Calculated properties

Crystal & Symmetry & Theory & Calculated widest gap near the Fermi level [eV] & Calculated gap between filled and empty levels [eV] & experiment \\
\hline
wurtzite MgO & P63mc & DFT (LDA) & 3.472 & 3.472 & MgO (Fm-3m): band gap = 7.77 eV (reflectance) \\